Calculated properties

Q: What does GGA-PBEsol give for Mg4ZnSeTe4 in I-4m2?
A: The B_0 is 41 GPa.

Task: estimate the PET-OMat-S (machine-learned potential) result for monoclinic Ni5Co2Cu5 in C2/m, no. 12.
Answer: Voigt–Reuss–Hill shear modulus 71.24 GPa, Hill-averaged Young's modulus 188.5 GPa, Poisson's ratio (Hill) 0.323, polycrystalline P-wave velocity 5.493 km s⁻¹, polycrystalline shear wave velocity 2.809 km s⁻¹ and θ_D^el 419.1 K

Q: What does r²SCAN give for rhombohedral CrHgF6 in R-3, no. 148?
A: The unit-cell parameter a is 5.070 Å, the unit-cell parameter c is 14.32 Å, the ρ_calc is 5.729 g/cm^3 and the average nearest-neighbor distance is 1.894 Å.
When it is measured, a = 5.128, c = 14.265 Å (diffraction).

Q: What does r2SCAN+rVV10 give for TiS2 in P63/mmc (remark: doubtful: it includes the strain energy of another functional's geometry)?
A: The heat of formation is -1.41 eV atom⁻¹.
As measured, TiS2 (P-3m1) has a formation enthalpy of -407.1 kJ/mol (298 K).

Q: What does r²SCAN give for hexagonal AgLaSb in P6_3/mmc, no. 194 (with the lattice vectors of LaCuSb)?
A: The density of states N(E) averaged over approximately E_F ± 0.4 eV is 0.164 states/eV per atom.

Task: estimate the r2SCAN+D3(BJ) result for hexagonal TiWS2Se2 in P-6m2, no. 187 ((0001) in-plane biaxial strain of -1.2%).
Answer: strain energy E_s 4.345 meV atom⁻¹ and average in-plane normal stress (+ tensile, − compressive) -2.841 GPa

Task: estimate the r²SCAN result for KYbO2 in R-3m (on the lattice of RbYbO2) (remark: doubtful).
Answer: harmonic average of the effective mass of holes over crystal directions 1.008 m_0

Q: What does r²SCAN give for tetragonal ordered Cd0.25Zn0.75Se in I-42m, no. 121?
A: The B_0 is 62 GPa.

Q: What does r2SCAN-L give for hexagonal AlGaPd2Cd4 in P-6m2, no. 187 (under biaxial strain of +2.4% in the (0001) plane, other dimensions fixed) (remark: doubtful)?
A: The strain energy E_s is 13.17 meV atom⁻¹.

Q: What does r2SCAN+D3(BJ) give for monoclinic Sn2ZrS4Se2 in C2/m, no. 12?
A: The heat of formation is -0.88 eV atom⁻¹.

Task: estimate the rev-vdW-DF2 result for monoclinic MnO4 in P2/m, no. 10 (ferromagnetic (001) planes stacked antiferromagnetically).
Answer: density of states N(E) averaged over approximately E_F ± 0.4 eV 0.686 states/eV per atom, maximum spin magnetic moment on a single atom 0.960 μB and energy referenced to the solution from a ferromagnetic initial guess 40.20 meV per Mn atom

Task: estimate the PET-MAD-S 1.6 (machine-learned potential) result for GeSe2 in I-42d.
Answer: average volume per atom 28.0 Å^3/atom

Task: estimate the MS-B86bl result for RuZr5N5 in C2/m.
Answer: density of states N(E) averaged over approximately E_F ± 0.4 eV 0.523 states/eV per atom

Q: What does SevenNet-l3i5 (machine-learned potential) give for tetragonal Al5Ni2RhCo2 in P4mm, no. 99?
A: The average volume per atom is 12.3 Å^3/atom.

Task: estimate the HSE12 result for monoclinic V2PtS6 in C2/m, no. 12 ([010] axis strained uniaxially by +2%).
Answer: calculated E_g 0.00 eV

Task: estimate the r2SCAN+rVV10 result for monoclinic HfZr3Se2Te6 in P2/m, no. 10.
Answer: calculated E_g 0.00 eV